Measurements on Sn (Fd-3m) find a Debye temperature of 210 K (gray, calorimetric, low-temperature limit). Measurements on Sn (I41/amd) find a Poisson's ratio of 0.33 (293 K, annealed), a Vickers hardness of 7 kgf/mm² (microhardness), a longitudinal speed of sound of 3.3 km/s (isotropic) and a transverse speed of sound of 1.67 km/s (polycrystal, 295 K).
Q: What does LDA give for alpha-tin in Fd-3m, #227?
A: The Poisson's ratio (Hill) is 0.247, the Vickers hardness HV from an empirical formula is 4.197 GPa, the longitudinal sound speed in the polycrystalline material is 3.719 km s⁻¹, the S-wave velocity of the polycrystalline material is 2.156 km s⁻¹ and the θD^el is 222.2 K.

In experiments on unstrained KBr (Fm-3m), the longitudinal speed of sound is 3.075 km/s (isotropic speed), the transverse speed of sound is 1.7 km/s (at 298 K) and the Debye temperature is 174 K (near absolute zero). In experiments on unstrained KBr (rocksalt, Fm-3m), the Poisson's ratio is 0.3.
Task: estimate the LDA result for KBr in Fm-3m (on the lattice of KI).
Answer: Poisson's ratio (Hill) 0.131, longitudinal sound speed in the polycrystalline material 2.388 km s⁻¹, S-wave velocity of the polycrystalline material 1.556 km s⁻¹ and θD^el 149.5 K

Q: What does GGA-PBE give for FeSi-type RuSi in P213?
A: The Poisson's ratio (Hill) is 0.291, the longitudinal sound speed in the polycrystalline material is 6.506 km s⁻¹, the S-wave velocity of the polycrystalline material is 3.529 km s⁻¹ and the θD^el is 495.2 K.

Task: estimate the r²SCAN result for rock-salt yttrium nitride in Fm-3m, #225.
Answer: Poisson's ratio (Hill) 0.198, longitudinal sound speed in the polycrystalline material 7.655 km s⁻¹, S-wave velocity of the polycrystalline material 4.696 km s⁻¹ and θD^el 630.4 K

Q: What does optB88-vdW give for SnSiGe2 in P-4m2, #115?
A: The Poisson's ratio (Hill) is 0.227, the Vickers hardness HV from an empirical formula is 5.637 GPa, the longitudinal sound speed in the polycrystalline material is 4.785 km s⁻¹, the S-wave velocity of the polycrystalline material is 2.845 km s⁻¹ and the θD^el is 315.4 K.

In experiments on TiC (Fm-3m), the Poisson's ratio is 0.19 (bulk value), the longitudinal speed of sound is 10.09 km/s (ceramic, 96% dense, pulse-echo ultrasonic), the transverse speed of sound is 6.1 km/s (ceramic, 96% dense, pulse-echo ultrasonic) and the Debye temperature is 845 K (calorimetric).
Q: What does GGA-PBE give for rock-salt titanium carbide in Fm-3m, #225?
A: The Poisson's ratio (Hill) is 0.214, the longitudinal sound speed in the polycrystalline material is 10.05 km s⁻¹, the S-wave velocity of the polycrystalline material is 6.063 km s⁻¹, the θD^el is 920.6 K and the average vF is 5.675 10⁵ m/s.

As measured, unstrained InN (P63mc) has a Debye temperature of 660 K (calorimetric, fit over narrow temperature range, heat capacity Debye fit).
Task: estimate the GGA-PBEsol result for rock-salt indium nitride (at the lattice parameters of ScN).
Answer: Poisson's ratio (Hill) 0.292, longitudinal sound speed in the polycrystalline material 7.214 km s⁻¹, S-wave velocity of the polycrystalline material 3.907 km s⁻¹ and θD^el 581.5 K

When MgCNi3 (Pm-3m) is measured, the Debye temperature is 280 K (cubic anti-perovskite).
Q: What does LDA give for MgCNi3 in Pm-3m, #221?
A: The Poisson's ratio (Hill) is 0.354, the longitudinal sound speed in the polycrystalline material is 6.705 km s⁻¹, the S-wave velocity of the polycrystalline material is 3.183 km s⁻¹ and the θD^el is 487.9 K.